UPSe [P4/nmm], +2.4% uniaxial strain along [001] by GGA-PBEsol => DOS within ~0.2 eV of EF 1.921 states/eV per atom, DOS spin polarization near EF 80.90 %, largest atomic spin magnetic moment 1.848 μB, strain-induced change in total energy 2.647 meV per atom, σ (uniaxial, tension positive) 1.772 GPa; vs measured: unstrained UPSe (P4/nmm): ordered moment = 1.35 μB (for U, 4 K, neutron powder diffraction)
monoclinic FrAgSnCl2F4 [No. 5], -0.8% (001) biaxial strain by r²SCAN (remark: doubtful) => mh* (harmonic average over directions) 6.463 m0
Gd3S2F4 [I4/mmm], +3% uniaxial strain along [001], other dimensions held by HSEsol => calculated bandgap energy 0.00 eV
trigonal Fe9Al2Ge [No. 164] by GGA-PBEsol => enthalpy of formation -0.17 eV/atom
C15 LaNi2 by PBEsol+DMFT => largest long-lived d-shell local moment in the paramagnetic state 0.038 μB, maximum instantaneous local moment of a d shell 1.025 μB, quasiparticle mass enhancement 1/Z 1.286
TiIr2 [Fd-3m] by HSE => DOS within ~0.2 eV of EF 0.944 states/eV per atom, modulus of rigidity (Hill average) 139.5 GPa, E_VRH 359.4 GPa, relative energy vs. the Cmmm polymorph 523.9 meV per atom, Poisson's ratio (Hill) 0.288, polycrystalline P-wave velocity 5.516 km s⁻¹
hexagonal Ti6Bi2P [No. 189] by HSE => DOS within ~0.2 eV of EF 0.530 states/eV per atom
UPAs [P4/nmm] by mBEEF => DOS within ~0.2 eV of EF 1.508 states/eV per atom, DOS spin polarization near EF 81.63 %, largest atomic spin magnetic moment 1.694 μB